Mg3Ru2 in P4132 was studied in DFT-PBEsol, where its volume equals 16.3 Å³/atom. Experiment gives it a volume of 16.68 Å³/atom (293 K, diffraction).